DFT results

Compound & Space group & System & Method & Remark & Result & expt. \\
\hline
Cr2 O8 Sr3 & R$\bar{3}$m, no. 166 & - & mBEEF & - & magnetic moment 0.2 μB per atom & Cr2 O8 Sr3 (monoclinic, orbitally ordered, C2/c): saturation moment per atom 0.1515 μB (single crystal, in a saturating field, 1.5 K, pulsed high-field magnetisation) \\
Ca2 Se3 & P$\bar{1}$, no. 2 & - & DFT (LDA) & - & formation energy -1.6 eV per atom & - \\
Co4 Fe1 Si1 & C2/m, no. 12 & - & DFT-PBEsol & - & density 8.378 g/cm³; mean distance to the nearest neighbour 2.343 Å; lattice constant a 8.776 Å; lattice constant b 2.784 Å; lattice constant c 5.455 Å; β of the conventional cell 108.1 ° & - \\
Au1 Pd6 Pt1 & P4/mmm, no. 123 & - & SOGGA & - & density of states within about 0.2 eV of the Fermi level 1.790 states/eV per atom & - \\
Sc2 Se4 Zn1 & R3m, no. 160 & in the ZnIn$_{2}$Se$_{4}$ lattice & r2SCAN+D3(BJ) & - & calculated smallest direct gap 0.917 eV & unstrained Sc2 Se4 Zn1 (Fd-3m): band gap 1.33 eV (powder, band-to-band photoluminescence peak) \\
Zr2PtNi3Si4 & P-4m2 & - & PET-OMat-S (machine-learned potential) & without LO-TO splitting & highest zone-center phonon 453 cm⁻¹ & - \\
Ag3 Li4 & I4/mmm, no. 139 & - & PET-OMAD-S (machine-learned potential) & - & lowest optical phonon at the zone centre (negative if imaginary) 60.86 cm⁻¹ & - \\
Cr1 F6 Ga1 In1 & C2, no. 5 & - & PET-OMat-S (machine-learned potential) & - & volume 17 Å³ per atom & - \\
In2 Se1 & Fmm2, no. 42 & in the In$_{2}$Te lattice & rSCAN & - & density of states within about 0.2 eV of the Fermi level 0.135 states/eV per atom & - \\
Ag2 Co1 Si1 Te4 & I$\bar{4}$2m, no. 121 & (001) biaxial strain, ε = +2.4% & PET-OMat-S (machine-learned potential) & - & volume 30 Å³ per atom & - \\
InAlPAs & P3m1 & -1.5% uniaxial strain along [1-100] & r2SCAN+D3(BJ) & - & hole mass (harmonic mean over directions) 0.248 m_e; energy relative to the unstrained cell 1.747 meV/atom; uniaxial stress, positive in tension -1.533 GPa & - \\
Y4Sc3 & I4/mmm & - & BEEF-vdW & - & volume 29 Å³ per atom & - \\
Nb1 Te4 Ti2 & C2/m, no. 12 & - & DFT-PBEsol & - & magnetic moment 0.1 μB per atom & - \\
Ge1 Mg2 Ni4 Zr1 & P4/mmm, no. 123 & - & DFT-PBEsol & without LO-TO splitting & highest zone-center phonon 343 cm⁻¹ & - \\
Ca1 Ge2 O7 Ti1 & C2, no. 5 & - & DFT (r2SCAN) & doubtful & electron effective mass 2.84 electron masses & - \\
N1 Nb1 Zr3 & Pm$\bar{3}$m, no. 221 & - & PET-OMat-S (machine-learned potential) & - & shear modulus (Hill average) 62.26 GPa; Young's modulus (Hill average) 164.5 GPa; elastic constant C11 218.7 GPa; elastic constant C12 120.1 GPa; elastic constant C44 72.77 GPa; Poisson's ratio (Hill average) 0.321 & - \\